cubic perovskite PbRbBr3, at the lattice parameters of CsPbBr3 by HSE06@PBE => calculated smallest direct gap 2.161 eV
c-ZrO2 by GW (G0W0@PBE) => calculated smallest direct gap 5.049 eV; vs experimental value: ZrO2 (monoclinic, P21/c): smallest direct gap 5.3 eV (electron energy loss spectroscopy)
Bi2OSI2 (space group P-4m2) by r2SCAN+D4 => calculated smallest direct gap 1.876 eV
SiO2 (space group Fddd), -0.5% isotropic strain within the (001) plane by HSE06@PBE => calculated smallest direct gap 7.553 eV; vs experimental value: unstrained SiO2 (P42/mnm): optical gap 8.75 eV (single crystal, 290 K, optical absorption threshold)
TiZrPb2O6 (space group R3m) by HSE06 hybrid DFT (remark: doubtful: the step to a band edge, which was taken from another method's bands, may not hold here) => calculated smallest direct gap 4.242 eV
TiSi5C6 (space group P3m1) by DFT (PBE) => calculated smallest direct gap 1.416 eV
Nb3NaK2S9 (space group P3m1) by PBEsol0 => calculated smallest direct gap 1.992 eV
TiZrBa2O6 (space group P4/mmm), +2.4% uniaxial strain parallel to [110] by rev-vdW-DF2 => calculated smallest direct gap 1.885 eV
V2NbTaO10 (space group Pm) by r2SCAN meta-GGA => calculated smallest direct gap 2.060 eV
ilmenite-type MgSnO3 (space group R-3) by r2SCAN meta-GGA => calculated smallest direct gap 3.870 eV
Pb2HfTiO6 (space group P4mm), -1.5% biaxial strain in the (001) plane by DFT-LDA => calculated smallest direct gap 2.655 eV
ZrHfO4 (space group I-4m2) by DFT-LDA => calculated smallest direct gap 4.261 eV
rhombohedral LaAlO3 (space group R-3c), +2.4% uniaxial strain along [1-100] by HSE06@PBE => calculated smallest direct gap 5.359 eV; vs experimental value: unstrained LaAlO3 (perovskite, R-3c): band gap 5.6 eV
ZnSiO3 (space group R32), +3.6% uniaxial strain along [0001] by rSCAN => calculated smallest direct gap 3.731 eV
GeSn4S2Te3 (space group I4mm) by HSEsol => calculated smallest direct gap 0.376 eV
InSb-I by HSE06+D3(BJ)-ATM+SOC => calculated smallest direct gap 0.154 eV; vs experimental value: band gap 0.18 eV (sphalerite, at Γ)
zinc-blende BeSe (space group F-43m) by HSE06 hybrid DFT => calculated smallest direct gap 5.526 eV; vs experimental value: smallest direct gap 5.5 eV (zincblende, direct gap at zone centre)
VTaO5 (space group I4mm) by TPSS => calculated smallest direct gap 0.223 eV
B1 ZnO, +3% shear, axes [110] and [001] by HSE06@PBE => calculated smallest direct gap 3.276 eV; vs experimental value: unstrained ZnO (P63mc): band gap 3.2 eV (300 K)
YF3 (space group Pnma), +4.5% isotropic strain within the (001) plane by HSE06@PBE => calculated smallest direct gap 9.940 eV
KLiHfN2 (space group P-4m2) by PBE0@PBE => calculated smallest direct gap 4.380 eV
cubic TiBaO3, +3.38% shear, axes [001] and [110] by PBEsol0 => calculated smallest direct gap 3.677 eV; vs experimental value: unstrained TiBaO3 (Pm-3m): band gap 3.41 eV (thermal gap from high-temperature equilibrium conductivity (above 600 C), conductivity minimum vs PO2)
Ta2CaO6 (space group P4_2/mnm) by HSE06@PBE => calculated smallest direct gap 4.487 eV
Ce2TiO6 (space group P-3m1) by HSE06 hybrid DFT => calculated smallest direct gap 2.577 eV
BaSrTi2O6 (space group Cm) by DFT (PBE) => calculated smallest direct gap 2.619 eV; vs experimental value: BaSrTi2O6 (alloy, Pm-3m): smallest direct gap 3.96 eV (film, optical transmittance)
TiZrN2O (space group Cc), -1% isotropic strain within the (001) plane by DFT (PBE) => calculated smallest direct gap 1.883 eV
Li2SiWO6 (space group P4/m) by AM05 => calculated smallest direct gap 2.300 eV
AlInN2 (space group P3m1) by HSE06 hybrid DFT => calculated smallest direct gap 2.198 eV; vs experimental value: Al0.5In0.5N (alloy, wurtzite, P63mc): optical gap 2.56 eV (film, sputtered on sapphire, degenerate n-type 10^20-10^21 cm-3, Burstein-Moss shifted)
SnZnO2 (space group Pmm2) by HSE06@PBE => calculated smallest direct gap 1.943 eV
HfGe2SiO8 (space group Cmmm) by HSE06@PBE => calculated smallest direct gap 4.160 eV
Ga2InN3 (space group Cmc2_1) by PBE0@PBE => calculated smallest direct gap 2.796 eV
TiAl2MgO6 (space group R-3) by HSEsol => calculated smallest direct gap 5.104 eV